DFT results

When Pa2NiB10 in Pbam, #55 is calculated with r2SCAN meta-GGA, the volume is 9.6 Å^3/atom.
We ran r2SCAN meta-GGA on Ti4Nb3Al in Im-3m, #229 and found that its volume is 17.3 Å^3/atom.
We ran r2SCAN meta-GGA on Ti6CoIr in Pm-3, #200 and found that its volume is 15.3 Å^3/atom.
We ran r²SCAN+U on BeTi2B2O8 in I-42m and found that its volume is 8.4 Å^3/atom.
When LiDy4MgHfTaO12 in P-1, #2 is calculated with r²SCAN+rVV10, the volume is 11.8 Å^3/atom.
We ran r2SCAN meta-GGA on GeP in P42/m, #84 and found that its volume is 23.2 Å^3/atom. Experiment gives GeP (C2/m) a volume of 20.75 Å³/atom (90 K, diffraction).
When PtGe2 in Pnnm, #58 is calculated with r2SCAN meta-GGA, the volume is 17.7 Å^3/atom. In experiments on it, the volume is 17.39 Å³/atom (diffraction).
When In2Ga3O7 in R-3m, #166 is calculated with r2SCAN meta-GGA, the volume is 12.3 Å^3/atom.
When Mg3Pd6Sn in P4/mmm, #123 is calculated with DFT (PBEsol), the volume is 15.5 Å^3/atom.
When BeO in P42/mnm is calculated with r2SCAN meta-GGA, the volume is 7.1 Å^3/atom. Measurements on it find a volume of 6.97 Å³/atom (diffraction).
We ran r²SCAN+rVV10 on Ba3La2Ge2Se4 in R-3m and found that its volume is 31.0 Å^3/atom.
When Bi4WO8Te in Ima2 is calculated with r2SCAN meta-GGA, the volume is 16.3 Å^3/atom.
We ran r²SCAN+D4 on Ce2CH2 in P-3m1, #164 and found that its volume is 15.3 Å^3/atom.
When MgMnTeO6 in P-31c, #163 is calculated with HSE06 hybrid DFT, the volume is 10.7 Å^3/atom.
When Sc2(SeO3)3 in P63/m, #176 is calculated with r2SCAN meta-GGA, the volume is 15.9 Å^3/atom. Measurements on it find a volume of 15.68 Å³/atom (diffraction).
We ran HSE06+D3 on AuAlSnTe4 in C2, #5 and found that its volume is 30.6 Å^3/atom.
We ran r2SCAN meta-GGA on Hg in Im-3m and found that its volume is 27.0 Å^3/atom. As measured, Hg (P21/c) has a volume of 45.13 Å³/atom (diffraction).
When GaAl4P5 in R3m is calculated with r²SCAN+rVV10, the volume is 20.4 Å^3/atom.
We ran HSEsol on SrSb2Te8Se2 in C2221, #20 and found that its volume is 33.6 Å^3/atom.
We ran DFT (PBEsol) on TaNb5InBi in Pmm2, #25 and found that its volume is 18.5 Å^3/atom.
When Heusler Cu2ZrIn is calculated with r²SCAN+rVV10, the volume is 16.1 Å^3/atom. In the lab, Cu2ZrIn (Fm-3m) shows a volume of 16.15 Å³/atom (diffraction).
We ran r²SCAN+rVV10 on AgNbO3 in R3c, #161 and found that its volume is 12.1 Å^3/atom. Measurements on AgNbO3 (Pbcm) find a volume of 12.15 Å³/atom (292 K, diffraction).
When Sr15LaBi12Br4 in Im-3m is calculated with r²SCAN+rVV10, the volume is 37.5 Å^3/atom.
When SrSn2P2 in R-3m, #166 is calculated with HSE06 hybrid DFT, the volume is 26.1 Å^3/atom.
When K2SnTeO6 in R3 is calculated with HSE06 hybrid DFT, the volume is 15.5 Å^3/atom.
When ScZrTc4 in P-3m1, #164 is calculated with r2SCAN meta-GGA, the volume is 16.9 Å^3/atom.
We ran r2SCAN meta-GGA on Fe4Co3Ni in Im-3m and found that its volume is 11.4 Å^3/atom.
We ran r²SCANh on BaCd(O2)2 in I41/a, #88 and found that its volume is 16.4 Å^3/atom.
When α-TiO is calculated with r2SCAN meta-GGA, the volume is 10.7 Å^3/atom. Measurements on it find a volume of 10.80 Å³/atom (diffraction).
When ordered Mg0.5Zn0.5S in I-42d, #122 is calculated with r2SCAN meta-GGA, the volume is 21.1 Å^3/atom.
When SrAgInP2 in P3m1, #156 is calculated with r2SCAN meta-GGA, the volume is 23.8 Å^3/atom.
When GaSi2As in R3m, #160 is calculated with r2SCAN meta-GGA, the volume is 21.4 Å^3/atom.